First-principles data

## B1 PbS, -1.5% uniaxial strain along [001]
PET-OMat-S (machine-learned potential) results
volume per atom: 26.7 Å3/atom
experiment: unstrained PbS (Fm-3m): volume 25.91 Å³/atom (150 K, diffraction)

## In5P3As2 (space group Imm2)
r²SCAN results
electron effective mass: 0.04 m_0

## MgZn4O5 (space group I-4m2), at 7.5 GPa
r²SCAN results
volume per atom: 11.3 Å3/atom

## zinc blende InAs (space group F-43m), +4.5% shear strain between [001] and [110]
PBE0 results
remark: doubtful: the step to a band edge, which was taken from another method's bands, may not hold here
computed band-gap energy: 0.59 eV
experiment: unstrained InAs (zincblende, F-43m): band gap 0.36 eV (298 K)

## SnGeBi4Te8, atomically thin sheet, +2% uniaxial strain along a shortest lattice vector
PBEsol results
ionization potential (IP): 5.00 eV

## SbBN2 (space group P-3m1), +3% uniaxial strain along [0001]
rev-vdW-DF2 results
average transverse strain: -0.025 %

## InGaAl2S6 (space group R3)
PBE results
density ρ: 3.745 g/cm3
average nearest-neighbor distance: 2.427 Å
unit-cell parameter a: 6.261 Å
unit cell dimension c: 16.88 Å
average distance from the S site to its 4 nearest neighbors: 2.506 Å

## MoReTe4 (space group Cm)
PBE+D3(BJ) results
mean density of states in a window of roughly ±0.2 eV centred on EF: 0.443 states/eV per atom

## WSSe (space group P-3m1), +1.5% biaxial strain in the (0001) plane
HSE06@PBE results
computed band-gap energy: 1.14 eV
experiment: WSSe (P3m1): optical gap 1.89 eV (film, 1 layer, 4 K, reflectance contrast and photoluminescence)

## ZrW3Si4 (space group Cmc21)
MACE-MPA-0 (machine-learned potential) results
remark: without LO-TO splitting
maximum zone-center phonon frequency (no LO-TO splitting): 422 cm^-1

## Mn2SeTe (space group Cm), +1% biaxial strain in the (010) plane
PBEsol results
largest Te–ligand distance in the first coordination shell: 2.679 Å
strain component in the direction normal to (010): -1.001 %

## Ba2TaRuO6 (space group P4/mmm), -1% uniaxial strain along [100]
PBEsol results
net magnetization: 0.07 μB per atom

## Sn5MgO6 (space group P4mm), at 2 GPa
PBE+D3(BJ) results
volume per atom: 16.4 Å3/atom

## Ti3MoSi4 (space group Pm)
PBE results
unit-cell parameter a: 4.975 Å
b: 3.667 Å
unit cell dimension c: 6.437 Å
density ρ: 4.976 g/cm3
average nearest-neighbor distance: 2.474 Å
conventional unit cell angle β: 90.61 deg

## ZrSiC2 (space group P3m1), P3m1 order with 25% unlike pairs
PET-OMat-S+D3(BJ) (machine-learned potential) results
volume per atom: 13.2 Å3/atom

## ZrSnSe4, atomically thin sheet, on the lattice of ZrSnS4
PBE results
average nearest-neighbor distance: 2.689 Å
thickness t measured between outermost atomic centres: 3.318 Å
average distance from the Se site to its 3 nearest neighbors: 2.704 Å

## TiS2 (space group P63/mmc), -0.5% uniaxial strain along [0001]
rVV10 results
average transverse strain: 0.038 %

## Sr5Ge3H (space group I4/mcm)
PET-OMAD-S (machine-learned potential) results
ΔEf: -0.59 eV atom⁻¹

## SiO2 (space group I-4), +1.5% biaxial strain in the (110) plane
non-SCC DFTB (tight binding) results
remark: doubtful
strain energy per atom: 1.412 meV per atom
mean in-plane normal stress in the tension-positive convention: 1.004 GPa

## WVSSe3 (space group P3m1), on the lattice of WMoSSe3
PBE+D3(BJ) results
mean density of states in a window of roughly ±0.2 eV centred on EF: 0.213 states/eV per atom
spin polarisation of the electronic states near the Fermi level: -18.48 %
highest spin moment of any atom: 0.806 Bohr magnetons

## WN (space group P63mc)
PET-OMAD-S (machine-learned potential) results
volume per atom: 11.5 Å3/atom
experiment: WN (P-6m2): volume 10.23 Å³/atom (diffraction)

## Ba3SiS (space group P3m1), at 2 GPa
PET-OMAD-S (machine-learned potential) results
volume per atom: 33.8 Å3/atom

## MoSSe (space group P-6m2), -1% biaxial strain in the (0001) plane
PBE0 results
computed band-gap energy: 1.99 eV
experiment: MoSSe (P3m1): band gap 1.96 eV (film, 1 layer, 13 K, scanning tunnelling spectroscopy)

## Sn4SeS3 (space group Pm-3m)
revTPSS results
computed band-gap energy: 0.00 eV
experiment: SnS0.75Se0.25 (alloy, orthorhombic, Pnma): smallest direct gap 1.2 eV (film, UV-Vis transmission)

## Ge2WCrTe6, atomically thin sheet, +4.8% biaxial strain in its plane
rSCAN results
highest spin moment of any atom: 3.131 Bohr magnetons

## FeAs2 (space group Pnnm)
PET-OMat-S (machine-learned potential) results
volume per atom: 15.3 Å3/atom
experiment: volume 15.19 Å³/atom (diffraction)

## HfTaN2 (space group P-6m2), +1% uniaxial strain along [0001]
PET-OMAD-S (machine-learned potential) results
remark: without LO-TO splitting
maximum zone-center phonon frequency (no LO-TO splitting): 638 cm^-1

## Zn5S3SeTe (space group Imm2), -1.5% biaxial strain in the (001) plane
Stillinger-Weber (force field) results
volume per atom: 22.0 Å3/atom

## CsCl-type NiAl, on the lattice of IrAl
PBEsol results
second-order elastic constant C44: 81.32 GPa
highest spin moment of any atom: 0.000 Bohr magnetons
Poisson's ratio (Hill): 0.263
longitudinal sound velocity vl (polycrystalline): 5.526 km/s
S-wave velocity of the polycrystalline material: 3.133 km/s
θD^el: 437.0 K
experiment: unstrained NiAl (B2, Pm-3m): C44 112 GPa (single crystal, 298 K); unstrained NiAl (Pm-3m): Poisson's ratio 0.307

## Ge5Se2Te3 (space group R-3m)
r²SCAN results
computed band-gap energy: 0.20 eV

## Ga4Te (space group P-421c)
PBEsol results
ΔEf: 0.04 eV atom⁻¹

## AlZrGeN (space group P-6m2), at 1.5 GPa
rev-vdW-DF2 results
mean density of states in a window of roughly ±0.2 eV centred on EF: 0.305 states/eV per atom